First-principles data

Calculations on VCl2 (space group C2/m) with LDA yield a largest atomic spin magnetic moment of 2.326 Bohr magnetons.
With GGA-PBEsol, we obtain for KNaCr2F8 (space group No. 71) a largest atomic spin magnetic moment of 2.303 Bohr magnetons.
With HSE, we obtain for chromium disulfide (CrS2) (space group No. 227) (started as Fd-3m) a largest atomic spin magnetic moment of 2.929 Bohr magnetons.
Calculations on sodium iron trifluoride (NaFeF3) (space group No. 63) (spins alternating (110) planes) with PBE0 yield a largest atomic spin magnetic moment of 3.503 Bohr magnetons. When NaFeF3 (Pnma) is measured, the ordered moment is 4.25 μB (for Fe, at 2 K, by neutron diffraction, on a powder).
With GGA-PBEsol, we obtain for ordered EuGa0.5Al1.5 (space group No. 166) (-0.75% biaxial strain in the (0001) plane) a largest atomic spin magnetic moment of 6.525 Bohr magnetons, a strain-induced change in total energy of 1.182 meV/atom and an average in-plane stress (σ_xx + σ_yy)/2 (tensile > 0) of -1.091 GPa.
Calculations on Rb2NiO2 (space group No. 139) with LAK yield a largest atomic spin magnetic moment of 1.357 Bohr magnetons.
With HSE, we obtain for Mn3S2Te (space group No. 156) (on the lattice of Cd3S2Te) a largest atomic spin magnetic moment of 4.570 Bohr magnetons.
Calculations on Cs4Co3ZnF12 (space group C2) with PBE+U yield a largest atomic spin magnetic moment of 2.790 Bohr magnetons.
Calculations on Ni3Al2 (space group No. 123) (+2.25% biaxial strain in the (001) plane, other dimensions held) with GGA-PBEsol (remark: doubtful) yield a largest atomic spin magnetic moment of 0.179 Bohr magnetons.
With GGA-PBE, we obtain for Cr2O3 (space group R-3c) a largest atomic spin magnetic moment of 2.242 Bohr magnetons. As measured, it has an ordered moment of 2.8 μB (for Cr, 4.2 K).
Calculations on a sheet of TiCl3 with r²SCAN yield a largest atomic spin magnetic moment of 0.885 Bohr magnetons.
Calculations on manganese monotelluride (MnTe) (space group No. 194) with r²SCAN yield a largest atomic spin magnetic moment of 4.133 Bohr magnetons. In experiments on it, the ordered moment is 5 μB (NiAs type, for Mn).
Calculations on CdMnTe2 (space group No. 8) with GGA-PBEsol yield a largest atomic spin magnetic moment of 4.005 Bohr magnetons.
Calculations on LiTl2FeF6 (space group No. 225) with r²SCAN yield a largest atomic spin magnetic moment of 4.270 Bohr magnetons.
With PBE+U, we obtain for Rb4EuCl6 (space group R-3c) a largest atomic spin magnetic moment of 6.740 Bohr magnetons.
With r²SCAN, we obtain for BaCrNiO4 (space group No. 59) a largest atomic spin magnetic moment of 2.630 Bohr magnetons.